KTlI2 [R-3m], at 8 GPa by PET-OMat-S (machine-learned potential) -> volume 33.2 Å³ per atom
C18H12 [C2/c], at 0.5 GPa by rVV10 -> volume 8.9 Å³ per atom [measured: C18H12 (C2/c) at ambient pressure: volume = 9.49 Å³/atom (125 K, diffraction)]
C20H20AsF6O4S12 [P-1] by rVV10 -> volume 11.8 Å³ per atom [measured: volume = 12.47 Å³/atom (293 K, diffraction)]
La2PtNi [Pmc2_1] by r²SCAN -> volume 24.1 Å³ per atom